With rev-vdW-DF2, we obtain for KCu₄As₂ (R3̄m) a net magnetization of 0.00 μB per atom.
With r²SCAN+rVV10, we obtain for SrMg₅Sb₄ (P3̄m1) a lattice thermal conductivity along the most conductive direction at room temperature (BTE, r2SCAN) of 1.63 W/(m K).
Calculations on ThOS (P4/nmm) with Boltzmann equation in the hybrid HSE06 yield a relative weight of the Wigner coherence term in κ_lat at room temperature (BTE with the HSE06 hybrid functional) of 1.19 %, an anisotropy factor κ_lat(max)/κ_lat(min) at room temperature from the BTE with the HSE06 hybrid functional of 1.69, a smallest principal value of the HSE06 BTE lattice thermal conductivity tensor at room temperature of 7.50 W/(m K), an avg. phonon linewidth/frequency (300 K, BTE, HSE06) of 1.27 %, a direction-averaged lattice thermal conductivity κ_lat at room temperature from the HSE06 phonon BTE of 10.95 W/(m K) and an average lattice thermal conductivity at room temperature for a grain size of 20 nm (HSE06) of 4.28 W/(m K).
With hybrid DFT (HSE06), we obtain for BiTa2O6F (Imma) a calculated min. direct gap of 3.81 eV.
With strained cells' levels (r²SCAN, without spin-orbit coupling), we obtain for Bi₂In₄Se₉ (P3̄c1) (temperature: 300, bands: hse06, carriers: electrons, doping: 19) an electron DP constant of 3.7 eV.
With PBEsol against the same mixture relaxed again, we obtain for AlB2-type manganese diboride (compare: mixture) a PBEsol energy relative to the mixture of competing phases of 93 meV atom⁻¹.
Calculations on Mg₄CdTe₅ (I4̄) with r²SCAN+rVV10 yield a cell volume per atom of 33.6 A^3/atom.
With DFT (r2SCAN), we obtain for Rb₂Cu₂SnTe₄ (Fmm2) a cell volume per atom of 31.7 A^3/atom.
Calculations on Al₉Si₂O₁₆(BO₃) (Cm) with r²SCAN0 yield a static dielectric constant of 6.4.
With hybrid DFT (HSE06), we obtain for Dy₃GaTe₂ (Immm) (remark: 4f levels left out) a calculated band gap of 0.00 eV.
Calculations on the (022̄1) surface plane of Sr₆ScGa(BO₃)₆ (R3̄) with DFT (r2SCAN) yield a surface energy σ of 1.03 J/m².
With r²SCANh, we obtain for calcium selenogallate (Fddd) a cell volume per atom of 25.4 A^3/atom. In experiments on it, the volume is 25.00 Å³/atom (diffraction).